Calculated properties

PdNiP (P-62m, #189); DFT-PBEsol (remark: doubtful: it relaxed to a cell whose proportions differ from the given one's by over 8%); mean atomic volume 12.5 Å3/atom
SnInAuPt3 (P3m1, #156); hybrid DFT (HSE06); mean atomic volume 17.4 Å3/atom
ordered Ba0.25Ca0.75Se (Pm-3m, #221); DFT-PBEsol; mean atomic volume 28.3 Å3/atom
MgHg2Zn2Se5 (I-4m2); hybrid DFT (HSE06); mean atomic volume 26.2 Å3/atom
ordered Mg0.5Zn0.5O (P-4m2, #115); vdW-DF-C09; mean atomic volume 12.0 Å3/atom
LaBa (P-3m1, #164); DFT-PBEsol; mean atomic volume 43.7 Å3/atom
SnV (I4/mmm, #139); hybrid DFT (HSE06); mean atomic volume 18.7 Å3/atom
Al2AsSb (Pmn21); PET-MAD-S 1.6 (machine-learned potential); mean atomic volume 26.1 Å3/atom
Zn2Fe2La4BC (I4/mmm, #139); MACE-MPA-0 (machine-learned potential); mean atomic volume 21.3 Å3/atom
Ta2MgO6 (Imm2, #44); MACE-MPA-0 (machine-learned potential); mean atomic volume 12.5 Å3/atom; vs observed: Ta2MgO6 (P42/mnm): volume 11.38 Å³/atom (diffraction)
BaMgAu2In2 (P-3m1); hybrid DFT (HSE06); mean atomic volume 26.2 Å3/atom
Zn2SrGeP (I4mm, #107); optB88-vdW; mean atomic volume 21.6 Å3/atom
ordered Mg0.8Zn0.2S0.4Se0.6 (Imm2, #44); DFT (r2SCAN); mean atomic volume 24.1 Å3/atom
Ta4SiC (P2/m, #10); MS-PBEl; mean atomic volume 15.8 Å3/atom
PdGe2TeS4Se (P1, #1); rVV10; mean atomic volume 22.0 Å3/atom
Au2P2Se3S (Cm); rVV10; mean atomic volume 24.8 Å3/atom
Ti7Ir (Pm-3); DFT (LDA); mean atomic volume 15.3 Å3/atom
ordered Mg0.2Cd0.2Zn0.6O (R3m, #160); Hartree-Fock+SOC; mean atomic volume 12.9 Å3/atom
RuW4Ta (P-3m1, #164); BLYP; mean atomic volume 16.7 Å3/atom
C2ClNO (P-1, #2); PBEsol+D3(BJ); mean atomic volume 16.8 Å3/atom
Ag2Y2Te (P-6m2, #187); DFT-PBEsol; mean atomic volume 25.5 Å3/atom
GaNb2Ta (P4/mmm, #123); DFT (r2SCAN); mean atomic volume 17.2 Å3/atom
Zn2MgSb2 (P-3m1, #164); TM; mean atomic volume 22.6 Å3/atom
CuZn2AlSe4 (I-42m); DFT (r2SCAN); mean atomic volume 22.2 Å3/atom